r2SCAN meta-GGA gives Cu2Ir13O30 (copper iridium oxide) in Pm, No. 6 a surface energy weighted by Wulff facet area fractions of 1.08 J m-2, a percentage area of the main crystallographic form in the equilibrium habit of 54 %, a flatness of the equilibrium crystal habit of 2.33, an elongation of the crystal's equilibrium form of 1.25, an equilibrium morphology sphericity of 0.77 and a formation energy E_f of 5 nm NPs of -0.751 eV/atom.
HSE06 hybrid DFT gives alpha-BaZn2As2 in Pnma, No. 62 a theoretical band gap of 0.73 eV. Experiment gives BaZn2As2 (tetragonal ThCr2Si2-type (beta), I4/mmm) a band gap of 0.23 eV (ceramic, four-probe dc conductivity).
r2SCAN meta-GGA predicts that the (213) surface plane of LiCuP2N4 in I-4, No. 82 (remark: may be polar) has a surface formation energy of 2.09 J m-2.
r2SCAN+rVV10 gives LiGe3P3 in I4/m a compression modulus of 24 GPa.
HSE06 hybrid DFT gives KNa7GdGa5Ge6O24(BH4)2 in P1, No. 1 a theoretical minimum direct band gap of 5.45 eV.
r2SCAN meta-GGA gives the (100) surface of Zr2NbO2N3 in Cmcm a surface formation energy of 1.05 J m-2.
r2SCAN meta-GGA gives the (11-2) surface plane of Ti-Ir-Pt-Zn compound Ti2Ir2PtZn in C2/m, No. 12 a surface formation energy of 1.95 J m-2.
DFT-LDA predicts that the (321) surface plane of Zr4MoGe3 (zirconium molybdenum germanide) in I4/mcm, No. 140 has a work function of 4.16 eV.
r2SCAN meta-GGA gives In2Zr8N9 (indium zirconium nitride) in P-6m2, No. 187 an atomic volume of 13.8 Å³ per atom.
HSE06 hybrid DFT gives LaYAl2O6 in Pmn21 an atomic volume of 10.5 Å³ per atom.
the study of a defect (r2SCAN+rVV10, against HSE06's band edges) predicts that Bi-site Sr in Bi3O4I in P4/mmm, No. 123 has a defect formation energy (DFE) with EF at the center of the band gap, under defect-favoring growth conditions of 0.93 eV.
r2SCAN+U gives CuV2O6 in C2/c a modulus of rigidity (G) of 16 GPa and an E-modulus of 37 GPa.
r2SCAN meta-GGA predicts that interstitial H in Sc2MgHfAs4 in I4/mmm has an Eb of one added H atom of -1.02 eV, a partial atomic volume of a single added H atom of 1.8 Å3 and a net cell magnetic moment change ΔM for one added H atom of 0.00 μB.
r2SCAN meta-GGA predicts that CsSi25As3 in P3m1, No. 156 has a formation energy per atom of 0.00 eV/atom.
r2SCAN meta-GGA predicts that barium metasilicate in R-3m, No. 166 has a high-frequency dielectric constant ε∞ (r2SCAN) of 3.66.
RPBE gives the (100) surface plane of SrSi8As3 in C2/m, No. 12 a RPBE-calculated hydrogen adsorption energy ΔE_H* of -0.84 eV, a ΔE_OH* (RPBE) of -2.39 eV and a ΔE(*H) − ΔE(*OH) (GGA-RPBE) of 1.55 eV.
r2SCAN meta-GGA gives Sr2LaW2N6 (strontium lanthanum tungsten nitride) in I4/mmm, No. 139 (temperature: 300) a four-phonon contribution to the total scattering rate of heat-carrying phonons at 300 K (BTE, r2SCAN) of 4.4 % and a Λ at κ_cum/κL = 0.5 (r2SCAN phonon BTE, 300 K) of 31.9 nm.
r2SCAN meta-GGA predicts that the W-Co-Be compound WCoBe in Imma, No. 74 has a compression modulus of 241 GPa.
GGA-PBEsol predicts that the (041) surface plane of ZrSi2-type titanium digermanide has a work function of 4.64 eV.
r2SCAN meta-GGA predicts that W5TcAs12 (tungsten technetium arsenide) in P1, No. 1 has a mass density of 10.43 g/cc, a decomposition energy (negative if stable) of 35 meV per atom, a cohesive energy of 4.56 eV/atom and a density of states at the Fermi level of 0.36 per eV per atom.
r2SCAN meta-GGA gives Hf3PtSb7 (hafnium platinum antimonide) in Pnma, No. 62 an atomic volume of 23.2 Å³ per atom.
GGA-PBEsol predicts that the (210) surface of TaCoSi in Pnma (no spin) has a work function of 4.72 eV.
r2SCAN meta-GGA gives Sc6WN8 (scandium tungsten nitride) in R3m, No. 160 an atomic volume of 11.8 Å³ per atom.
r2SCAN meta-GGA gives Mg7V8O15 in Immm a maximum magnetic moment on an individual atom of 2.12 μB, a volume magnetization μ0M of 0.00 T and a magnetic energy difference ΔE = E_other − EFM (lowest-energy other order) of -312 meV per magnetic atom.